DFT results

## ordered Cd$_{0.8}$Hg$_{0.2}$Te [Cm, monoclinic]
MACE-MPA-0+D3(BJ) (machine-learned potential) results
lowest optical phonon at the zone centre (negative if imaginary): 23.04 cm⁻¹

## ordered WSe$_{1.5}$Te$_{0.5}$ [Pmc2$_1$, orthorhombic]
PET-OMat-S+D3(BJ) (machine-learned potential) results
lowest optical phonon at the zone centre (negative if imaginary): 20.57 cm⁻¹

## PbSiCSn [R3m, rhombohedral], +0.75% shear deformation between [1$\bar{1}$00] and [0001]
LDA results
density of states within about 0.2 eV of the Fermi level: 0.313 states/eV per atom
mean Fermi velocity: 9.126 10⁵ m/s
energy relative to the unstrained cell: -0.018 meV/atom
shear stress: -0.039 GPa

## Re$_2$O$_4$Cl$_5$ [P1, triclinic], under biaxial strain of +1.5% in the (001) plane
r2SCAN+rVV10 results
lattice constant a: 5.614 Å
lattice constant b: 6.017 Å
lattice constant c: 7.670 Å
density: 4.270 g/cm³
mean distance to the nearest neighbour: 1.960 Å
shortest distance from Cl to its first shell of neighbours: 2.196 Å
measured: Re2O4Cl5 (P1): a = 5.78, b = 6.02 Å (crystal structure determination, on the paper's own axes)

## WReO6, sheet, +1.2% biaxial strain in its plane
PET-MAD-S 1.6 (machine-learned potential) results
lowest optical phonon at the zone centre (negative if imaginary): 44.56 cm⁻¹

## lithium tetrachlorogallate, two-dimensional crystal
HSE06 results
electron affinity: 4.05 eV

## Pb$_4$SnSe$_5$ [I4/mmm, tetragonal], under biaxial strain of -1.5% in the (001) plane
PET-OMat-S (machine-learned potential) results
volume: 28.8 Å³/atom

## Hg$_3$Zn$_3$SeTe$_5$ [P3m1, trigonal]
Stillinger-Weber (force field) results
bulk modulus: 49 GPa

## BiSbSe$_3$, two-dimensional crystal, isotropic in-plane strain of +4.8%
HSE03 results
computed smallest direct gap: 1.230 eV

## MnFe3 [P2/m]
PBEsol results
remark: doubtful: it includes the strain energy of another functional's geometry
formation energy: 0.07 eV/atom

## Si$_3$Ge$_2$Sn [Imm2, orthorhombic], -2.4% [100] uniaxial strain
GFN1-xTB (tight binding) results
energy relative to the unstrained cell: 3.946 meV/atom
uniaxial stress, positive in tension: -2.179 GPa

## In$_3$SbP$_2$ [I$\bar{4}$m2, tetragonal], under biaxial strain of -0.5% in the (110) plane
PET-OMat-S (machine-learned potential) results
volume: 29.4 Å³/atom

## NbVO5 [Pnma], +3.6% biaxial strain in the (001) plane, other dimensions held
MACE-MPA-0+D3(BJ) (machine-learned potential) results
energy relative to the unstrained cell: 32.77 meV/atom
mean in-plane stress, positive in tension: 8.085 GPa

## VMnP [P4/nmm, tetragonal], under biaxial strain of +1% in the (110) plane
PBEsol results
density of states within about 0.2 eV of the Fermi level: 0.802 states/eV per atom
spin polarisation near the Fermi level: -26.33 %
largest spin moment on one atom: 1.520 μB

## Mg$_5$ZnO$_6$ [C2/m, monoclinic], +1.5% shear deformation between [001] and [010]
PBEsol+U results
remark: doubtful
hole mass (harmonic mean over directions): 1.971 m_e

## TaNbSe3 [P21/m], at 4 GPa
PBE results
longest distance from Se to its first shell of neighbours: 2.891 Å
change in volume: -4.780 %